Formula  Space group  System  Method  Remark  Volume [Å³/atom]  measured
MgVSe2 (magnesium vanadium selenide)  C2/m, No. 12  -  PBEsol  -  19  -
Cu-Al compound Cu2Al3  I4/mmm, No. 139  -  r2SCAN  -  14  -
AuCuSb  P213  -  PBEsol  -  19  -
LiLuNiGe (lithium lutetium nickel germanide)  F-43m, No. 216  -  LDA  -  14  -
B3 N5 Sb2  I-4m2, No. 119  -  r2SCAN  -  9  -
tetragonal CHN  -  under 4 GPa  r2SCAN+rVV10  -  10  -
HfTaW2O8 (hafnium tantalum tungsten oxide)  C2/m, No. 12  -  PBEsol  -  12  -
Sn3GeO8  Pmmm  +0.5% biaxial strain in the (010) plane  r2SCAN  -  12  -
Hf5Se4 (hafnium selenide)  I4/m, No. 87  -  PBEsol  -  20  -
Al2PSb  I-42d  -2.4% uniaxial strain along [100]  PET-OMat-S (machine-learned potential)  -  25  -
Cd4 Cu2 O1 S5  C2/m, No. 12  -  PBEsol  -  18  -
BiVCl6  R-3  -  r2SCAN  -  25  -
TiZrTaSe6  P3m1  -  rVV10  -  24  -
Ba2MgZnN (barium magnesium zinc nitride)  P4/mmm, No. 123  -  HSE06  -  28  -
51R-SiC  -  +2.4% axial strain in the [0001] direction  r2SCAN  -  11  unstrained SiC (51-layer polytype, R3m): volume = 10.34 Å³/atom (diffraction)
Ba3Y4O9 (barium yttrium oxide)  R3, No. 146  -1.2% biaxial strain parallel to (0001)  PET-MAD-S 1.6 (machine-learned potential)  doubtful  17  -
Ti-Mo compound Ti3Mo5  Imm2, No. 44  -  PBEsol  -  15  -
Mo3Al  Fm-3m  -  PET-OMat-S (machine-learned potential)  -  16  -
Pt-Zn compound PtZn7  Fm-3m, No. 225  +1% biaxial strain parallel to (110)  WC  doubtful: the k-mesh, or the interpolation on it, may be too coarse  14  -
Ca1 O6 P1 Pd1  P312, No. 149  -3.6% biaxial strain parallel to (0001)  LDA  -  11  -
Ag1 C2 N3  Pnma, No. 62  -1.5% biaxial strain parallel to (001)  SevenNet-l3i5 (machine-learned potential)  doubtful: it relaxed to a cell whose proportions differ from the given one's by over 8%  18  unstrained Ag1 C2 N3 (Pnma): volume = 14.53 Å³/atom (diffraction)
Al1 As1 Ga2 In2 P4  Cm, No. 8  -1.2% axial strain in the [100] direction  PBEsol  -  22  -
B1 In1 N2  R3m, No. 160  -  PET-OMAD-S (machine-learned potential)  -  10  -
As5 C1 Ta6  Amm2, No. 38  -  optPBE-vdW  -  18  -
Cr2TiNbN4 (chromium titanium niobium nitride)  Cm, No. 8  -  PET-OMat-S (machine-learned potential)  -  10  -
Sr3C (strontium carbide)  Cmme, No. 67  under 0.5 GPa  N12  -  34  -
Ba-Pt-Cu compound Ba2PtCu  R3m, No. 160  -2.25% biaxial strain parallel to (0001)  HISS  -  37  -
C6H7N3OS  P21/c, No. 14  under 1 GPa  r2SCAN+D3(BJ)  -  10  C6H7N3OS (P21/c) at ambient pressure: volume = 10.88 Å³/atom (293 K, diffraction)
As2 Bi3 Ga5  I-4m2, No. 119  -  r2SCAN  -  28  -
In1 Si1  I-4m2, No. 119  -  PBEsol  -  21  -
Mn-Fe-Pt compound Mn3FePt4  P4/mmm, No. 123  -  HISS  not the ground state  15  -
As1 Bi3 Sb2 Y6  C2, No. 5  -1.5% axial strain in the [100] direction  PBEsol  -  28  -